Calculated properties

Within HSE06, LiMnPO4 [Pnma] is found to have a spin moment of Mn of 4.25 μB. When it is measured, the ordered moment is 5.2 μB (olivine, for Mn, neutron diffraction). Within optB88-vdW, Cu2MnAl Heusler alloy is found to have a spin moment of Mn of 3.34 μB. As measured, it has an ordered moment of 3.7 μB (for Mn, 77 K, neutron diffraction).